{"compound": "strontium vanadium gold oxide (SrV4Au3O12)", "space_group": "P-1, triclinic", "method": "r2SCAN", "magnetic moment [μ_B/atom]": 0.04}
{"compound": "cubic SrZrO3", "space_group": "Pm-3m", "method": "PBEsol", "mean atomic volume [Å³/atom]": 14.1, "measured": "SrZrO3 (Pnma): volume 13.79 Å³/atom (diffraction)"}
{"compound": "Tm2CoAl2Ge4", "space_group": "Cmce", "method": "PBE", "unit cell dimension a [Å]": 5.726, "unit cell dimension b [Å]": 14.72, "unit cell dimension c [Å]": 7.566}
{"compound": "aluminum antimonide (AlSb)", "space_group": "Pa-3, cubic", "method": "PBE", "mean atomic volume [Å³/atom]": 27.3, "measured": "AlSb (F-43m): volume 28.86 Å³/atom (diffraction)"}
{"compound": "MgAg2Cd intermetallic", "space_group": "Fm-3m, cubic", "method": "PBE", "calculated E_gap [eV]": 0.00}
{"compound": "indium gallium sulfide (InGaS2)", "space_group": "P-6m2, hexagonal", "method": "HSE06", "calculated Eg^dir [eV]": 1.915}
{"compound": "cobalt zirconium tin hydride (Co2ZrSnH6)", "space_group": "Amm2, orthorhombic", "method": "r2SCAN", "D(E) averaged from about 0.2 eV below to about 0.2 eV above EF [states/eV per atom]": 0.160, "spin polarization near EF [%]": 32.30, "largest atomic spin magnetic moment [μB]": 1.395}
{"compound": "Fe2Pt2PdNi", "space_group": "Cm", "system": "+3.6% uniaxial strain along [100], other dimensions held", "method": "LDA", "magnetic moment [μ_B/atom]": 1.21}
{"compound": "HfSiTe", "space_group": "P4/nmm, tetragonal", "system": "+3% uniaxial strain along [110], other dimensions held", "method": "LDA", "calculated E_gap [eV]": 0.00}
{"compound": "lithium vanadium niobium oxide (Li2VNbO6)", "space_group": "R3, rhombohedral", "method": "LDA", "mean atomic volume [Å³/atom]": 9.7}
{"compound": "HfMo2N3", "space_group": "P-6m2", "system": "-1.2% biaxial strain in the (0001) plane", "method": "PET-MAD-S 1.6 (machine-learned potential)", "mean atomic volume [Å³/atom]": 10.5}
{"compound": "gallium cerium oxide (Ga3CeO4)", "space_group": "Amm2, orthorhombic", "system": "at 15 GPa", "method": "HSE06", "largest atomic spin magnetic moment [μB]": 0.885}
{"compound": "β1-Ni3Si", "method": "PBE", "⟨vF⟩ [10⁵ m/s]": 1.641}
{"compound": "tetragonal double perovskite Sr2IrCoO6", "method": "LDA", "remark": "doubtful: it includes the strain energy of another functional's geometry", "ΔEf [eV atom⁻¹]": -2.01}
{"compound": "scandium indium gallium nitride (ScIn3Ga2N6)", "space_group": "Cm, monoclinic", "method": "PBEsol", "electron band mass [mₑ]": 0.12}
{"compound": "tin tantalum selenide (SnTaSe4)", "space_group": "P-3m1, trigonal", "method": "PBE+D3(BJ)", "ΔEf [eV atom⁻¹]": -0.42}